TaCl4 [C2/m] / BLYP / volume per atom: 75 Å³/atom; vs expt.: volume 24.57 Å³/atom (diffraction)
CdI2-type GeI2 [P-3m1], on the r2SCAN+rVV10 structure / an optimally tuned hybrid with spin-orbit coupling / calculated bandgap energy: 2.8 eV; vs expt.: band gap 2.59 eV (optical measurement)
cristobalite-type BPO4 / revPBE / formation energy: -2.1 eV/atom
tetragonal SrWO4 / LAK / a-axis length: 5.457 Å / cell length c: 12.033 Å; vs expt.: a = 5.4, c = 11.9 Å (tetragonal)
alpha-Bi2Mo3O12 / hybrid DFT (HSE06) / formation energy: -1.7 eV/atom
ceria (CeO2) [Fm-3m], on the r2SCAN structure / DD-RSH-CAM with spin-orbit coupling / calculated direct gap E_g^dir: 5.07 eV; vs expt.: smallest direct gap 3.37 eV (fluorite, powder, diffuse reflectance)
TlBiTe2 [R-3m] / r2SCAN0 / calculated bandgap energy: 1.5 eV
GaF3 [R-3c] / PET-OMat (a learned potential that was trained on PBE), at its own relaxed structure and not DFT's / volume per atom: 12 Å³/atom; vs expt.: volume 11.77 Å³/atom (293 K, diffraction)
otavite (CdCO3) [R-3c] / PBE0 / shear modulus (isotropic average): 35.9 GPa / orientation-averaged Young's modulus: 96.4 GPa / polycrystalline Poisson's ratio ν: 0.341 / elastic modulus C11: 186 GPa / elastic modulus C12: 94.1 GPa / elastic modulus C13: 74.6 GPa
alpha-NiS [P63/mmc] / r2SCAN+D4 / formation energy: -0.5 eV/atom; vs expt.: formation enthalpy -92.8 kJ/mol (NiAs type, 298 K)
LuAg2 [I4/mmm] / HSE06+D3 / formation energy: -0.3 eV/atom
Sr5Nb4O15 [P-3c1] / HSEsol / calculated direct gap E_g^dir: 4.51 eV; vs expt.: band gap 4.04 eV (powder, diffuse reflectance onset)